Computed values

rhombohedral ZnSiP2 (zinc silicon diphosphide) in R3m, rhombohedral, (11-20) surface, 5.7 Å thick layer; DFT (PBEsol); work function: 5.49 eV
Al2NP in R-3m, (11-20) surface, 6.3 Å film; PBE+D3(BJ) (remark: doubtful); work function: 4.28 eV
rhombohedral CdGePAs in R3m, rhombohedral, (11-20) surface, 6.1 Å thick layer; DFT (PBE); work function: 5.01 eV
EuGe2-type calcium disilicide, (11-20) surface, 11.6 Å thick layer; DFT (LDA); work function: 4.16 eV
orthorhombic TaNbN2 in Imm2, orthorhombic, (100) surface, 8.7 Å thick layer; DFT (LDA); work function: 4.50 eV
L10 NiZn, (110) surface, 11.5 Å thick layer; DFT (PBEsol); work function: 4.60 eV
hexagonal WMo3N4 in P-6m2, hexagonal, (11-20) surface, 5.7 Å thick layer; DFT (PBE); work function: 4.24 eV
TiSi, (010) film, about 7 Å thick, with Cu for the outermost Si; AM05 (remark: doubtful); work function: 3.64 eV
rhombohedral PtAg3Cu4 in R3m, rhombohedral, (11-20) surface, 6.8 Å thick layer; DFT (PBEsol); work function: 4.52 eV
SrAg2 in Imma, (110) surface, 4.0 Å film; DFT (PBEsol); work function: 2.93 eV
orthorhombic copper germanium selenide in Imm2, orthorhombic, (010) surface, 17.8 Å thick layer; DFT (PBE); work function: 4.81 eV
rhombohedral NiPt in R-3m, rhombohedral, (10-10) surface, 6.2 Å thick layer; DFT (PBEsol); work function: 5.30 eV
C49-titanium disilicide, (001) surface, 3.6 Å thick layer; DFT (PBEsol); work function: 4.35 eV [measured: TiSi2 (Fddd): work function 4.53 eV (photoemission in ultrahigh vacuum)]
tetragonal SrAg2Si2 in I4/mmm, tetragonal, (100) surface, 4.4 Å thick layer; DFT (PBE); work function: 3.61 eV
monoclinic MgNiTe4 in P21/c, monoclinic, (001) surface, 6.7 Å thick layer; DFT (PBEsol); work function: 4.82 eV
211 MAX phase Nb2AlC, (10-10) surface, 5.4 Å thick layer; DFT (PBE); work function: 4.28 eV
tetragonal FePt2Hg in P4/mmm, tetragonal, (110) surface, 8.1 Å thick layer; DFT (LDA); work function: 4.82 eV
VC (vanadium(IV) carbide), (001)-oriented slab, thickness of about 8 Å, with substitution of the outermost V by Ti; DFT (PBE); work function: 4.02 eV
rhombohedral YCl (yttrium monochloride) in R-3m, rhombohedral, freestanding sheet, 1 layer thick; DFT (LDA); work function: 5.06 eV
hexagonal Ge (germanium) in P63/mmc, hexagonal, (10-11) surface, 9.3 Å thick layer; DFT (PBEsol); work function: 4.39 eV [measured: Ge (Fd-3m): work function 4.5 eV (contact potential)]
tetragonal CuO (copper monoxide) in P42/mmc, tetragonal, (101) surface, 10.1 Å thick layer; revPBE+D3(BJ); work function: 5.17 eV [measured: CuO (C2/c): work function 5.34 eV (photoemission)]
orthorhombic CoCrS2Br2 in Pmm2, orthorhombic, freestanding sheet, 1 layer thick; DFT (LDA); work function: 5.81 eV
orthorhombic Hf3ZrN4 in Imm2, orthorhombic, (100) surface, 6.3 Å thick layer; DFT (PBE); work function: 3.87 eV
IrPtSi2, (100)-oriented slab, approximately 7 Å thick, indexed in the ordered unit cell, with Ni on the outermost Ir sites; hybrid DFT (HSE06) (remark: doubtful: this k-mesh is coarse for a metal); work function: 4.75 eV
TiSn2S6, Sb_Sn in a sheet, 1-in-6 replacement; DFT (PBE); work function: 6.04 eV
tetragonal CuSnO2 in P4mm, tetragonal, freestanding sheet, 4 ML; DFT (LDA) (remark: doubtful); work function: 5.51 eV
monoclinic W3Ge2Si4 in C2/m, monoclinic, (100) surface, 5.9 Å thick layer; DFT (LDA); work function: 5.12 eV
Rh (elemental rhodium), (111)-oriented slab, thickness of about 11 Å, with substitution of the outermost Rh by Pt; DFT (PBE); work function: 5.54 eV
marcasite-type chromium diantimonide, (010) surface, 6.9 Å thick layer; DFT (r2SCAN) (remark: not the ground state); work function: 4.86 eV
TiW2 in Fmmm, (001) surface, 6.7 Å film; DFT (LDA); work function: 5.30 eV
cubic Ru (elemental ruthenium) in Fm-3m, cubic, (111) surface, 6.5 Å thick layer; DFT (PBEsol); work function: 5.20 eV [measured: Ru (hcp, P63/mmc): work function 4.71 eV (298 K)]
hexagonal Mn3Ir in P63/mmc, hexagonal, (0001) surface, 8.1 Å thick layer; DFT (r2SCAN) (remark: doubtful); work function: 5.00 eV